Calculated properties

Ga3PO7 (R3m) by DFT-LDA -> volume 11 Å3/atom [experiment: volume 11.06 Å³/atom (293 K, diffraction)]
MgCdSn2O6 (R3), neutral O_i center, 40-atom cell, from the pure elements by SevenNet-l3i5 (machine-learned potential) -> E_form 1.8 eV
ordered CdTe0.5Se0.5 (P-4m2), neutral v_Cd center, 32-atom cell, from the pure elements by PBE+D3 (remark: doubtful) -> E_form 2.6 eV
MgTa2O6 (P42/mnm) by HSE06@PBE -> calculated max. energy gap near EF 4.665 eV, calculated gap between the highest occupied and lowest unoccupied levels 4.665 eV [experiment: band gap 4.28 eV (absorption edge in optical transmission)]